DFT results

MS-B86bl run on BaSr2ZrAl2O9 [P-3m1] finished: atomic volume = 12.6 A^3/atom
DFT-HSE06 run on Ba2Sr2Zn [P4/mmm] (remark: doubtful: it includes the strain energy of another functional's geometry) finished: ΔHf = -0.01 eV per atom
DFT (LDA) run on CaYIrRh3 [R3m] (remark: doubtful: it includes the strain energy of another functional's geometry) finished: ΔE_mix vs. F-43m CaYIr4 and F-43m CaYRh4 = -5.742 meV/atom
optB86b-vdW run on YNaSTe [R3m] finished: ΔHf = -1.61 eV per atom
DFT-PBEsol run on SrAu2AgZn2 [C2/m] finished: atomic volume = 20.0 A^3/atom
GAM run on YPt3Ge [P4mm] finished: ΔHf = -0.68 eV per atom
PET-MAD-S 1.6 (machine-learned potential) run on wurtzite BeO [P63mc] finished: atomic volume = 6.8 A^3/atom [expt.: volume 6.90 Å³/atom (diffraction)]
DFT-r2SCAN run on TiWVC3 [P3m1], +1% biaxial strain in the (10-10) plane, other dimensions held finished: N(E) within ~0.2 eV of EF = 0.478 states/eV per atom, energy relative to the unstrained structure = 4.668 meV/atom, mean biaxial stress (tension positive) = 7.413 GPa
SevenNet-l3i5 (machine-learned potential) run on CaLaNi [Cmcm] finished: shear modulus (VRH average) = 9.49 GPa, Young's modulus (Voigt–Reuss–Hill average) = 26.07 GPa, Voigt-Reuss-Hill Poisson ratio ν_VRH = 0.374, speed of sound (longitudinal, polycrystalline) = 3.228 km/s, transverse elastic wave velocity in the polycrystal = 1.448 km/s, ΘD (elastic) = 158.1 K
PET-MAD-S 1.6 (machine-learned potential) run on RbCdTlCl6 [P312] finished: elastic stiffness c44 = 7.34 GPa, Voigt-Reuss-Hill Poisson ratio ν_VRH = 0.318, speed of sound (longitudinal, polycrystalline) = 2.622 km/s, transverse elastic wave velocity in the polycrystal = 1.354 km/s, ΘD (elastic) = 141.2 K
r2SCAN+SOC run on In2N [P6_3mc], in the Sc2N lattice finished: N(E) within ~0.2 eV of EF = 0.211 states/eV per atom
DFT (LDA) run on MoNbNi [Ima2] finished: calculated E_gap = 0.00 eV
PET-OMat-S (machine-learned potential) run on TiCrNiAl [F-43m] finished: atomic volume = 13.3 A^3/atom
PET-OMAD-S (machine-learned potential) run on ordered Ba0.5Ca0.5As [P-6m2] finished: atomic volume = 30.4 A^3/atom
r2SCAN+D3(BJ) run on Ti3S5Se [R3] (remark: without LO-TO splitting) finished: top zone-centre optical mode = 373 cm^-1
DFT-HSE06 run on V6PdSb [Pm-3] finished: calculated E_gap = 0.00 eV
PET-OMat-S (machine-learned potential) run on ordered Hg0.25Zn0.75Se0.5Te0.5 [Pm] (remark: without LO-TO splitting) finished: top zone-centre optical mode = 198 cm^-1
DFT-r2SCAN run on TaTiGe [P-62m] finished: D_calc = 10.26 g/cm^3, mean nearest-neighbour distance = 2.602 Å, unit cell dimension a = 6.863 Å, lattice constant c = 3.587 Å, mean Ta-site bond distance (CN = 11) = 2.894 Å
r2SCAN+D3(BJ) run on AgNCO [P2_1/m], +2% biaxial strain parallel to (001), zero out-of-plane strain finished: mean nearest-neighbour distance = 1.422 Å, shortest N nearest-neighbour distance = 1.200 Å, maximum first-shell N–neighbour separation r_max = 1.200 Å
DFT-HSE06 run on Sc3Zr [P4/mmm] finished: N(E) within ~0.2 eV of EF = 1.087 states/eV per atom, average band velocity magnitude at EF = 2.845 10⁵ m/s
r2SCAN+rVV10 run on Ge2InSbSe5 [R3m] finished: ΔHf = -0.32 eV per atom
DFT-PBEsol run on Zr7Mo [P4/mmm] (remark: without LO-TO splitting) finished: top zone-centre optical mode = 195 cm^-1
DFT-PBEsol run on MnNi3S4 [P-43m] finished: Voigt-Reuss-Hill Poisson ratio ν_VRH = 0.310, speed of sound (longitudinal, polycrystalline) = 5.122 km/s, transverse elastic wave velocity in the polycrystal = 2.687 km/s, ΘD (elastic) = 353.2 K
HSE06+D3(BJ) run on AlGaTe3 [P2_1/m] finished: calculated E_gap = 1.12 eV